Computed values

Task: estimate the LDA result for RbTlSiSe3 (P1) (remark: doubtful: it includes the strain energy of another functional's geometry).
Answer: mixing energy relative to Tl2SiSe3 and Rb2SiSe3 in the P-1 structure -5.596 meV/atom

Q: What does PBEsol give for the yttrium hafnium arsenide Y2HfAs3 (P-3m1, no. 164) (keeping the Y2HfP3 lattice)?
A: The ρλ product along [001] is 32.91 10⁻¹⁶ Ω m².

Q: What does HSE06 give for B2PSb (Pmc2_1, no. 26)?
A: The density ρ is 5.017 g/cm3, the mean nearest-neighbor separation is 2.034 Å, the cell parameter a is 3.414 Å, the b is 5.960 Å, the cell parameter along the c axis is 5.672 Å and the average nearest-neighbor distance at the 4-coordinate B site is 2.114 Å.

Q: What does rigid-ion Morse (force field) give for the strontium magnesium oxide Sr5MgO6 (C2/m, no. 12) ((100)-plane biaxial strain: +3%)?
A: The energy difference ΔE with respect to the unstrained lattice is 10.62 meV/atom and the mean in-plane normal stress in the tension-positive convention is 3.464 GPa.

Q: What does PET-OMAD-S (machine-learned potential) give for Ir2Pt intermetallic (Immm, no. 71)?
A: The K0 is 312 GPa.

Q: What does PET-MAD-S 1.6 (machine-learned potential) give for Ir2CuAl intermetallic (P4mm, no. 99) (remark: without LO-TO splitting)?
A: The ω_max(Γ) is 334 cm⁻¹.

Q: What does PBEsol give for GdSiO (C2/m, no. 12)?
A: The computed energy band gap is 0.5 eV.

Task: estimate the r2SCAN result for Ti2Nb2Ru (R-3m).
Answer: mean density of states in a window of roughly ±0.4 eV centred on EF 1.027 states/eV per atom and highest Gamma-point phonon wavenumber of the calculated cell 272.7 cm⁻¹

Task: estimate the HSE12s result for the iron silicide Fe3Si (I4/mmm, no. 139) (remark: doubtful: it relaxed to a cell whose proportions differ from the given one's by over 8%).
Answer: volume per atom 13 Å^3/atom
In experiments on Fe3Si (Fm-3m), the volume is 11.24 Å³/atom (diffraction).

Q: What does PBEsol give for V2AuCu intermetallic (P4mm, no. 99)?
A: The K0 is 191 GPa.

Task: estimate the PBEsol+SOC result for the potassium iridium sulfide KIrS2 (R3m, no. 160) ([0001] axis strained by +3%, remaining dimensions unchanged).
Answer: lowest zone-center optical phonon frequency (negative if imaginary) 92.99 cm⁻¹

Q: What does r²SCAN-L give for the hafnium cobalt zinc germanide Hf2CoZnGe2 (P3m1, no. 156)?
A: The volume per atom is 16 Å^3/atom.